formula & symmetry & case & theory & remark & V/N [Å³ per atom] & measured \\
\hline
Co₂AlPb₂ & P3̄m1 & biaxially strained by +1% in the (0001) plane & MACE-MPA-0 (machine-learned potential) & doubtful: it relaxed to a cell whose proportions differ from the given one's by over 8% & 21.1 & - \\
bcc Fe & - & - & DFT (r2SCAN) & - & 11.7 & volume = 11.77 Å³/atom (300 K, diffraction) \\
L10 TiAl & - & - & DFT (LDA) & - & 15.2 & - \\
Ir₂NiCuAl₄ & Cmmm & uniaxial strain ∥ [010]: -1.2% & DFT (PBEsol) & - & 12.9 & - \\